Calculated properties

According to r²SCAN, CaCO3 (Pnma, no. 62) ((001)-plane biaxial strain: -0.8%) has a calculated E_gap of 5.41 eV. At the GGA-PBEsol level, Ba2LaTi3O8 (P4/mmm) shows a calculated E_gap of 0.00 eV. At the GGA-PBE level, MgCd2Se3 (I-4m2) shows a calculated E_gap of 1.07 eV. At the HSEsol level, CdAlGaS4 (I-4) shows a calculated E_gap of 3.47 eV. At the PBE+U level, In3GaO6 (R3, no. 146) shows a calculated E_gap of 1.47 eV. According to r²SCAN, ErSi2 (P6/mmm, no. 191) ((0001)-plane biaxial strain: -2%) has a calculated E_gap of 0.00 eV. According to B3LYP, NaSr2Ta3O10 (P4/mmm, no. 123) has a calculated E_gap of 3.89 eV. At the HSEsol level, a two-dimensional (2D) nanosheet of Bi2SeTe2 shows a calculated E_gap of 1.50 eV. According to GLLB-SC, GeSi5N8 (I-4, no. 82) ((110)-plane biaxial strain: +1%) has a calculated E_gap of 5.60 eV. According to HSE, CdI2-type ZrSe2 has a calculated E_gap of 0.82 eV. Experiment gives it a band gap of 1.18 eV. According to PBE0@PBE, AlGaAs2 (P-4m2, no. 115) (in the AlGaP2 lattice) has a calculated E_gap of 2.49 eV. At the GGA-PBEsol level, Fe3P (I-4, no. 82) (-0.5% [001] uniaxial strain) shows a calculated E_gap of 0.00 eV. According to AM05, zinc-blende BP (F-43m) has a calculated E_gap of 1.17 eV. As measured, it has a band gap of 2.1 eV (indirect). At the GGA-PBEsol level, Pb2HfSnO6 (P4/m, no. 83) shows a calculated E_gap of 2.26 eV. According to HSE, AlP (P63mc, no. 186) (in the AlAs lattice) has a calculated E_gap of 2.88 eV. Measurements on unstrained AlP (F-43m) find a band gap of 2.5 eV (4 K, excitonic edge of the indirect gap). According to SCAN, Cs2HgO2 (I4/mmm, no. 139) ((001)-plane biaxial strain: +1%) has a calculated E_gap of 2.52 eV. At the rSCAN level, InHF (F-43m, no. 216) shows a calculated E_gap of 0.00 eV. At the GW (G0W0@PBEsol) level, antifluorite Sr2Si shows a calculated E_gap of 0.82 eV. According to GGA-PBE, NbTiV2Si4 (Pmmm, no. 47) (+2% (010) biaxial strain, out-of-plane dimension fixed) has a calculated E_gap of 0.00 eV. According to HSE06@PBE, SnF2 (P42/mnm, no. 136) has a calculated E_gap of 3.46 eV. According to GW (G0W0@PBE), InGa4P5 (I-4, no. 82) has a calculated E_gap of 2.07 eV. At the GGA-PBEsol level, β-tridymite SiO2 (+3% shear deformation between [1-100] and [11-20]) shows a calculated E_gap of 5.43 eV. Experimentally, unstrained SiO2 (amorphous) has a band gap of 9.3 eV (photoconductivity). At the DFT-LDA level, MgZn3O4 (Pm) shows a calculated E_gap of 1.26 eV. Experiment gives Mg0.25Zn0.75O (alloy, wurtzite, P63mc) a band gap of 3.8 eV (film, 300 K, optical absorption). At the DFT-LDA level, Ge4SSe3 (P21, no. 4) (+2.4% [010] uniaxial strain) shows a calculated E_gap of 0.84 eV. Measurements on GeS0.25Se0.75 (alloy, Pnma) find a band gap of 1.27 eV (nanostructure, diffuse reflectance). According to GW (G0W0@LDA), HfZrO4 (P-4m2, no. 115) has a calculated E_gap of 6.11 eV. According to GLLB-SC, Mg2SiO4 (I4/mmm, no. 139) (10 GPa) has a calculated E_gap of 7.47 eV. Experimentally, Mg2SiO4 (forsterite, Pnma) at ambient pressure has an optical gap of 7.5 eV (single crystal, onset of absorption, possibly excitonic, band gap may be higher, optical transmission). At the GW (G0W0@PBE) level, C40 CrSi2 ((0001)-plane biaxial strain: -0.75%) shows a calculated E_gap of 0.48 eV. In experiments on unstrained CrSi2 (C40, P6222), the band gap is 0.35 eV (thermal gap, resistivity and Hall effect). According to GGA-PBEsol, cubic perovskite PbSnO3 (remark: doubtful) has a calculated E_gap of 1.31 eV. When PbSnO3 (Fd-3m) is measured, the band gap is 2.8 eV (powder, UV-vis diffuse reflectance). According to GGA-PBE, SrSnHf2O6 (P4/mmm) has a calculated E_gap of 2.95 eV. According to HSEsol, Cd3Mg3SSe5 (P3m1) has a calculated E_gap of 1.93 eV. According to GGA-PBE, orthorhombic CuSe (+2.25% [001] uniaxial strain) has a calculated E_gap of 0.00 eV. At the HSE level, Na4Br3Cl (Pm-3m, no. 221) (1.5 GPa) shows a calculated E_gap of 5.71 eV.